Computed values

Task: estimate the WC result for tetragonal CsPbClBr2 (space group P4/mmm, no. 123).
Answer: harmonic average of the effective mass of holes over crystal directions 0.151 m_0, Voigt–Reuss–Hill shear modulus 9.56 GPa, polycrystalline Young's modulus (Hill) 25.28 GPa, elastic constant C11 57.10 GPa and elastic constant C12 6.28 GPa

Q: What does PBEsol give for cubic Fe7W (space group Im-3m, no. 229) (applied [110]–[001] shear of +0.75%)?
A: The magnetic moment per atom is 1.73 μB/atom.

Q: What does MACE-MPA-0 (machine-learned potential) give for trigonal GaB2N3 (space group P3m1, no. 156)?
A: The enthalpy of formation is -0.63 eV atom⁻¹.

Task: estimate the PBEsol result for rhombohedral HfSnNO (space group R3m, no. 160).
Answer: D_calc 8.679 g/cm³, average nearest-neighbor distance 2.259 Å, unit cell dimension a 3.204 Å, lattice constant c 21.12 Å and average distance from the Sn site to its 3 nearest neighbors 2.664 Å

Q: What does rVV10 give for hexagonal BN (space group P63/mmc, no. 194) (biaxially strained by +1% in the (0001) plane)?
A: The strain energy per atom is 5.839 meV/atom and the average in-plane stress (tensile positive) is 9.966 GPa.

Task: estimate the PBEsol result for monoclinic K2TaNbO6 (space group Pm, no. 6) (biaxially strained by -1.5% in the (001) plane).
Answer: V/N 12.6 Å³/atom

Q: What does r2SCAN give for tetragonal TiCd (space group P4/nmm, no. 129)?
A: The V/N is 18.8 Å³/atom.
As measured, TiCd (P4/nmm) has a volume of 18.88 Å³/atom (diffraction).

Task: estimate the PBE0 result for trigonal CdMn3Se4 (space group P3m1, no. 156).
Answer: computed electronic band gap 2.28 eV

Task: estimate the r²SCAN+rVV10 result for Ti2Ru4PtAl3 (space group R3m).
Answer: enthalpy of formation -0.94 eV atom⁻¹

Task: estimate the LDA result for PbSiGe2 (space group P3m1) (+1.5% biaxial strain in the (0001) plane).
Answer: computed electronic band gap 0.00 eV

Task: estimate the LDA result for trigonal In2AlGaSSe3 (space group P3m1, no. 156) (uniaxially strained by +1.6% along [1-100], zero transverse strain).
Answer: computed electronic band gap 0.38 eV

Task: estimate the PBEsol result for TaHf2N3 (space group Cm).
Answer: V/N 11.3 Å³/atom

Q: What does PBEsol give for zinc-blende Sn0.5Ge0.5?
A: The enthalpy of formation is 0.03 eV atom⁻¹.

Task: estimate the PBEsol result for theta-Al2O3 (under uniaxial strain of -2.4% in the [001] direction).
Answer: unit cell dimension a 11.95 Å, cell parameter along the b axis 2.919 Å, lattice constant c 5.502 Å, D_calc 3.626 g/cm³, average nearest-neighbor distance 1.783 Å and minimum distance from Al to its nearest neighbors 1.748 Å
Experimentally, Al2O3 (C2/m) has a = 11.86, c = 5.63 Å (powder, X-ray diffraction, on the paper's own axes). Experimentally, unstrained Al2O3 (θ, monoclinic, C2/m) has a density of 3.56 g/cm³.

Task: estimate the PBEsol+D3(BJ) result for trigonal BiSb5Te6 (space group P3m1, no. 156) (remark: doubtful: the gap is so narrow that the bands may be crossed or inverted).
Answer: computed smallest valence-to-conduction band gap at the same k-point 0.030 eV

Q: What does PBE give for orthorhombic InAlPAs (space group Pmm2, no. 25) (biaxially strained by -4.5% in the (001) plane)?
A: The computed smallest valence-to-conduction band gap at the same k-point is 1.131 eV.

Task: estimate the PBEsol result for hexagonal YPdAl (biaxially strained by -1% in the (11-20) plane).
Answer: electronic density of states near the Fermi level (within about 0.2 eV) 0.720 states/eV per atom

Task: estimate the PBE result for tetragonal Ca6PSbCl6 (space group P4/mmm, no. 123).
Answer: K0 35 GPa

Task: estimate the HSE06@PBE result for In2GaAlN4 (space group P3m1).
Answer: computed smallest valence-to-conduction band gap at the same k-point 1.514 eV

Q: What does LDA give for MnFePd (space group P3m1) (remark: not the ground state)?
A: The electronic density of states near the Fermi level (within about 0.2 eV) is 1.310 states/eV per atom, the average Fermi velocity is 2.239 10⁵ m/s, the spin polarization near the Fermi level is 4.20 % and the maximum local spin moment is 2.821 μB.

Q: What does SevenNet-0 (machine-learned potential) give for La2YLuO6 (space group Pm) (-2.4% uniaxial strain along [010])?
A: The strain energy per atom is 1.712 meV/atom and the uniaxial normal stress (compression negative) is -1.176 GPa.

Q: What does PBE give for hexagonal ZrCr6Si6 (space group P6/mmm, no. 191)?
A: The magnetic moment per atom is 0.00 μB/atom.

Q: What does SevenNet-l3i5 (machine-learned potential) give for orthorhombic YScGaN3 (space group Imm2, no. 44)?
A: The enthalpy of formation is -1.16 eV atom⁻¹.

Q: What does PET-OMAD-S (machine-learned potential) give for high tridymite (SiO2) (under uniaxial strain of +1.6% in the [0001] direction)?
A: The strain energy per atom is 2.680 meV/atom and the uniaxial normal stress (compression negative) is 3.150 GPa.

Task: estimate the PBE result for trigonal Ge2SbScSe5 (space group P3m1, no. 156).
Answer: harmonic average of the effective mass of holes over crystal directions 0.789 m_0

Q: What does r2SCAN give for orthorhombic HfMoSi2 (space group Pmm2, no. 25)?
A: The enthalpy of formation is -0.31 eV atom⁻¹.

Q: What does PBEsol give for monoclinic Ba2LaNbO6 (space group C2/m, no. 12) (biaxially strained by -1.5% in the (010) plane)?
A: The average electron effective mass is 0.77 m_0.

Q: What does r²SCAN+rVV10 give for orthorhombic NbWMo2S8 (space group Pmm2, no. 25) (applied [100]–[001] shear of +4.5%)?
A: The electronic density of states near the Fermi level (within about 0.4 eV) is 0.270 states/eV per atom.

Q: What does PBE give for SiC7 (space group P-43m)?
A: The unit cell dimension a is 3.811 Å, the D_calc is 3.364 g/cm³, the average nearest-neighbor distance is 1.635 Å, the minimum distance from Si to its nearest neighbors is 1.764 Å and the distance from silicon to the furthest atom in its first coordination sphere is 1.764 Å.

Q: What does r²SCAN+D4 give for demicheleite-(Br) (BiSBr) (space group Pnma) (-2% biaxial strain in the (010) plane)?
A: The computed electronic band gap is 2.20 eV.
Measurements on unstrained BiSBr (Pnma) find a band gap of 1.95 eV (experimental value quoted from Springer Materials).

Q: What does GFN1-xTB (tight binding) give for cubic Si (space group Pm-3m, no. 221) (biaxially strained by -2% in the (111) plane)?
A: The V/N is 17.0 Å³/atom.
As measured, unstrained Si (Fd-3m) has a volume of 20.02 Å³/atom (300 K, diffraction).

Task: estimate the PBEsol result for hexagonal Ag4SrCS (space group P-6m2, no. 187) (fixed Na4SrCS cell).
Answer: computed electronic band gap 0.00 eV